Simulation summary

r2SCAN meta-GGA gives Al2BP3 (space group Pm) (remark: doubtful: it includes the strain energy of another functional's geometry) an E_form of -0.4 eV per atom.

optB88-vdW predicts that Li2TaNbO6 (space group R3) has a calculated band gap of 3.5 eV.

vdW-DF2 gives a 2D sheet of In3Se2S (space group Cm) (2-layer-thick film) a valence band maximum below the vacuum level of 5.9 eV.

PW91+U predicts that indium incorporated on the copper sublattice (InCu) (5-fold site) in orthorhombic YBa2Cu3O7 (16.7% In substitution) has a density of states N(E) averaged over approximately EF ± 0.4 eV of 0.201 states/eV per atom.

HSE06@PBE predicts that a 2D sheet of beta-indium(II) selenide (space group P63/mmc) (3-layer-thick film) has an electron affinity (EA) of 4.4 eV. Experiment gives InSe (layered, R3m) an electron affinity of 4.45 eV (few layers).

SevenNet-0 (machine-learned potential) predicts that O substituting for N (next to 2 Hf and 4 Zr) in Hf3ZrN4 (space group P4/mmm) (1 in 16) has a substitution energy E_sub of -0.9 eV.

LAK predicts that the (110) surface of KH (space group Fm-3m) (15.9 Å film) has a valence band maximum below the vacuum level of 3.7 eV.

r2SCAN meta-GGA gives a film with its surfaces parallel to the (110) planes of PtAl2 (platinum dialuminide) (≈8-Å-thick layer) a work function of 4.5 eV.

DFT (PBEsol) gives a (010) slab of Ta2O5 (tantalum(V) oxide) (space group Cmmm) (13.0-Å-thick slab) an electron affinity (EA) of 4.8 eV. As measured, Ta2O5 (phase not stated) has an electron affinity of 3.3 eV.

r²SCAN+D3(BJ) predicts that a 2D sheet of HfPtS4 (space group P2/m) (1-layer) (remark: doubtful: the cell's symmetry or starting geometry may have kept it from a lower structure) has a valence band maximum below the vacuum level of 6.4 eV.

DFT (PBEsol) gives neutral antisite silicon on the tin sublattice (SiSn) in GeSi3C3Sn (space group P3m1) (supercell size: 32 atoms) (remark: doubtful) a density of states N(E) averaged over approximately EF ± 0.4 eV of 0.171 states/eV per atom.

r2SCAN meta-GGA gives FeNi3B4 (space group Pm) a density of states N(E) averaged over approximately EF ± 0.4 eV of 0.319 states/eV per atom, a spin polarisation of the electronic states near the Fermi level of -9.06 % and a maximum local spin moment of 1.641 μB.